compound & symmetry & system & observed & theory & remark & result \\
\hline
wurtzite CdTe & P63mc & -1.5% uniaxial strain along [0001] & CdTe (P63mc): band gap = 1.47 eV (film, UV-Vis absorption) & DFT-PBEsol & - & computed VBM–CBM gap 0.8 eV \\
cubic CsPbF3 & Pm-3m & - & - & LAK & - & computed lowest direct bandgap 3.224 eV \\
scandium orthotantalate (ScTaO$_4$) & #36 & - & - & DFT-PBE & doubtful & CBM effective mass 2.13 m_e \\
ordered Ge$_{0.5}$Sn$_{0.5}$O$_2$ & #14 & biaxially strained by +0.8% in the (001) plane & - & HSE06@PBE & - & computed lowest direct bandgap 2.393 eV \\
perovskite-type LuRh$_3$B & - & - & volume = 14.16 Å³/atom (diffraction) & DFT-PBE & - & volume 15 Å^3/atom \\
ordered HgTe$_{0.25}$S$_{0.25}$Se$_{0.5}$ & #6 & - & - & MACE-MPA-0 (machine-learned potential) & - & volume 32 Å^3/atom \\
ordered BiSbSe$_{0.5}$Te$_{2.5}$ & - & 2D sheet & - & rSCAN & doubtful & valence band maximum below the vacuum level 5.3 eV \\
elemental tin (Sn) & #225 & +2.4% [111] uniaxial strain, lateral dimensions fixed & - & DFT-PBEsol & doubtful & strain energy 1.250 meV per atom \\
ordered Hf$_{0.5}$Zr$_{0.5}$N & #123 & - & - & DFT-PBE & - & enthalpy of formation -1.7 eV atom⁻¹ \\
Ho-Sm-La-Co compound Ho$_2$SmLa$_2$Co$_{15}$ & #123 & - & - & DFT-PBE & - & enthalpy of formation 0.2 eV atom⁻¹ \\
Al2 As1 B2 N3 & #25 & - & - & rVV10 & - & CBM effective mass 0.41 m_e \\
yttrium tantalum oxide (Y$_3$TaO$_7$) & #63 & biaxially strained by -1% in the (001) plane & unstrained Y3TaO7 (C2221): volume = 13.17 Å³/atom (diffraction) & PET-OMat-S (machine-learned potential) & - & volume 13 Å^3/atom \\
TaNSe & P21/c & -0.8% uniaxial strain along [010] & - & DFT-PBEsol & - & volume 14 Å^3/atom \\
Cu1 F4 Sb1 & #166 & - & - & DFT (r2SCAN) & - & a-axis length 3.991 Å; lattice parameter c 17.46 Å; density 5.404 g cm⁻³; avg. NN distance r$_{NN}$ 2.223 Å \\
Li2NiW2O8 & P-1 & +2% biaxial strain in the (010) plane & unstrained Li2NiW2O8 (P-1): volume = 10.34 Å³/atom (diffraction) & DFT-PBE & - & volume 11 Å^3/atom \\
B3 In1 N4 & #25 & - & - & PET-OMat-S (machine-learned potential) & doubtful: it includes the strain energy of another functional's geometry & enthalpy of formation -0.1 eV atom⁻¹ \\